[DFT (LDA)] YAg2 (I4/mmm): lattice constant a = 3.630 angstrom, lattice constant c = 8.996 angstrom, volumetric mass density = 8.535 g/cm3, average nearest-neighbor distance = 2.941 angstrom, shortest interatomic distance = 2.933 angstrom; vs experiment: a = 3.701, c = 9.201 Å (MoSi2 type)
[DFT-PBEsol] InGa2P2As (P3m1), S substituting for P (next to 4 Ga), 1 in 8: lattice constant a = 4.029 angstrom, lattice constant c = 9.791 angstrom, mean distance between the dopant and its 4 nearest neighbours = 2.498 angstrom, volume change per atom = 1.151 %
[DFT-PBE] Sc4InN5 (I4/m, tetragonal), Ti_{Sc}, 1 in 12: lattice constant a = 7.184 angstrom, lattice constant c = 4.531 angstrom, mean distance between the dopant and its 6 nearest neighbours = 2.181 angstrom, volume change per atom = -1.262 %
[DFT-PBEsol] WMoSi4 (P2, monoclinic), Nb_{W} (site 2 of 2), 1 in 6: lattice constant a = 4.599 angstrom, unit-cell parameter b = 6.562 angstrom, lattice constant c = 7.968 angstrom, mean distance between the dopant and its 10 nearest neighbours = 2.628 angstrom, volume change per atom = 0.570 %
[DFT-PBEsol] Ge4SSe3, I_{S} in a sheet, 1 in 4: lattice constant a = 3.846 angstrom, unit-cell parameter b = 8.262 angstrom, thickness between the outermost atoms = 4.380 angstrom, mean distance between the dopant and its 3 nearest neighbours = 3.021 angstrom, areal strain based on area per atom = 0.942 %
[DFT-PBE] Ta3NbN4 (Pmm2, orthorhombic), Zr_{Ta} (site 2 of 3), 1 in 12: lattice constant a = 2.963 angstrom, unit-cell parameter b = 5.796 angstrom, lattice constant c = 5.132 angstrom, mean distance between the dopant and its 6 nearest neighbours = 2.287 angstrom, volume change per atom = 0.804 %
[DFT-PBE] CoPtNi (P3m1, trigonal), Cu_{Pt}, 1 in 9: lattice constant a = 2.641 angstrom, lattice constant c = 6.303 angstrom, mean distance between the dopant and its 12 nearest neighbours = 2.642 angstrom, volume change per atom = -1.240 %
[DFT-PBEsol] InGaSb2 (Cm, monoclinic), under +2% of biaxial strain in the (11-20) plane ({110} on the underlying cubic axes): lattice constant a = 7.889 angstrom, unit-cell parameter b = 4.409 angstrom, lattice constant c = 7.911 angstrom
[DFT-r2SCAN] Zr4Co7Si6 (Im-3m, cubic), W_{Zr}, 1 in 8: lattice constant a = 7.662 angstrom, mean distance between the dopant and its 12 nearest neighbours = 2.692 angstrom, volume change per atom = -1.210 %
[PBE+D3(BJ)] Sn2S3Se (Pmc21): lattice constant a = 3.709 angstrom, unit-cell parameter b = 6.417 angstrom, lattice constant c = 11.81 angstrom, volumetric mass density = 4.873 g/cm3, average nearest-neighbor distance = 2.606 angstrom, average distance between Se and its 3 nearest neighbours = 2.695 angstrom
[DFT-r2SCAN] covellite CuS, As_{S} (4-fold site), 16.7% As: lattice constant a = 3.772 angstrom, lattice constant c = 16.58 angstrom, mean distance between the dopant and its 4 nearest neighbours = 2.329 angstrom, volume change per atom = 1.609 %
[DFT-PBEsol] NiSi (Pmmn, orthorhombic): lattice constant a = 2.945 angstrom, unit-cell parameter b = 3.281 angstrom, lattice constant c = 4.678 angstrom, volumetric mass density = 6.376 g/cm3, average nearest-neighbor distance = 2.334 angstrom, shortest interatomic distance = 2.334 angstrom; vs experiment: a = 3.027 Å (powder XRD, on the paper's own axes); NiSi (orthorhombic, Pnma): density = 5.92 g/cm³ (theoretical density)
[DFT-PBEsol] Ta2Nb4C3 (C2/m, monoclinic): lattice constant a = 11.25 angstrom, unit-cell parameter b = 3.107 angstrom, lattice constant c = 7.292 angstrom
[DFT-r2SCAN] HfTiO4 (Pmmm, orthorhombic): lattice constant a = 3.098 angstrom, unit-cell parameter b = 6.649 angstrom, lattice constant c = 6.685 angstrom, volumetric mass density = 7.002 g/cm3, average nearest-neighbor distance = 2.001 angstrom, average distance between Ti and its 6 nearest neighbours = 2.003 angstrom; vs experiment: HfTiO4 (Pbcn): density = 7.21 g/cm³
[DFT-PBE] PdAu2Cu5 (P4/mmm, tetragonal), Hg_{Au} (next to 12 Cu), 12.5% Hg: lattice constant a = 3.917 angstrom, lattice constant c = 7.324 angstrom, mean distance between the dopant and its 12 nearest neighbours = 2.725 angstrom, volume change per atom = 0.658 %
[DFT-r2SCAN] Th3In5 (Cmcm, orthorhombic), Cd_{In} (site 2 of 3), 1 in 20: lattice constant a = 10.32 angstrom, unit-cell parameter b = 8.279 angstrom, lattice constant c = 10.39 angstrom, mean distance between the dopant and its 10 nearest neighbours = 3.264 angstrom, volume change per atom = -0.131 %